DFT results

Task: estimate the dielectric-dependent hybrid r²SCAN result for CaF2 [Fm-3m].
Answer: calculated band gap 12.8 eV
In the lab, it shows an optical gap of 11.11 eV (single crystal, synchrotron normal-incidence reflectance).

Q: What does HSE give for cubic carborundum (SiC) [F-43m, cubic]?
A: The calculated band gap is 2.2 eV.
In the lab, it shows a band gap of 2.4 eV (3C, 300 K).

Q: What does r²SCAN+rVV10 give for BN [P63/mmc]?
A: The calculated band gap is 4.7 eV.
When BN (hexagonal, P63/mmc) is measured, the band gap is 5.9 eV (direct).